We ran PET-OMat-S+D3(BJ) (machine-learned potential) on monoclinic magnesium zinc oxide Mg5ZnO6 (C2/m) and found that its mean atomic volume is 9 A^3/atom. We ran MACE-MPA-0+D3(BJ) (machine-learned potential) on a neutral Te-site vacancy in trigonal In4TeSeS2 (P3m1) (32-atom cell, from the pure elements) and found that its E_form is 1.3 eV. We ran HSEsol on the tetragonal Pb4SnS4Se (100) surface (I4mm) (4.3 Å film) and found that its calculated direct band gap is 2.321 eV. When Fe3NiAu4 (P2/m) is calculated with DFT-LDA, the electronic density of states near the Fermi level (within about 0.4 eV) is 0.947 states/eV per atom, the spin polarization ratio near the Fermi energy is -57.47 % and the max. atomic spin moment ms is 2.678 μ_B. We ran r²SCAN on the (100) surface of BaPtSi3 (I4mm) (8.8 Å film) (remark: doubtful: it includes the strain energy of another functional's geometry) and found that its surface formation energy is 0.8 J/m^2. When the tetragonal intermetallic Li2Sn5 (100) surface (P4/mbm) (15.2 Å film) is calculated with GGA-PBEsol, the surface formation energy is 0.5 J/m^2. When the cubic intermetallic Cr2CoAl (110) surface (F-43m) (8.1 Å film) is calculated with GGA-PBE (remark: doubtful), the E_vac − EF is 4.7 eV. When substitutional Hg on the Sc site in rhombohedral yttrium scandium aluminum oxide YScAl2O6 (R3) (1 in 4) is calculated with DFT-LDA, the unit-cell edge length a is 5.189 Å, the c lattice constant is 13.37 Å, the average distance from the dopant site to its 6 nearest neighbors is 2.262 Å and the ΔV/V (per-atom volumes) is 1.590 %. We ran DFT-LDA on a neutral Fe-on-In antisite in hexagonal indium iron oxide InFeO3 (P63/mmc) (30-atom cell) and found that its electronic density of states near the Fermi level (within about 0.4 eV) is 0.600 states/eV per atom, its spin polarization ratio near the Fermi energy is -70.64 %, its M_tot per cell is 16.41 μ_B and its max. atomic spin moment ms is 2.277 μ_B. When the orthorhombic magnesium cadmium selenide MgCdSe2 (100) surface (Pmn21) (8.5 Å film) is calculated with GGA-PBEsol, the surface formation energy is 0.4 J/m^2. When the (100) surface of rutile VO2 (P42/mnm) (6.9 Å film) is calculated with GGA-PBEsol (remark: doubtful: it includes the strain energy of another functional's geometry), the surface formation energy is 0.9 J/m^2. As measured, GaAlO3 (alloy, R-3c) has a band gap of 6.45 eV (film, XPS energy-loss onset). When substitutional Ge on the Al site (6-fold site) in monoclinic gallium aluminum oxide GaAlO3 (Cm) (1 in 6) is calculated with PBE+U, the calculated largest spacing between adjacent energy levels near the Fermi level is 2.416 eV and the calculated ε(lowest unoccupied) − ε(highest occupied) is 0.000 eV.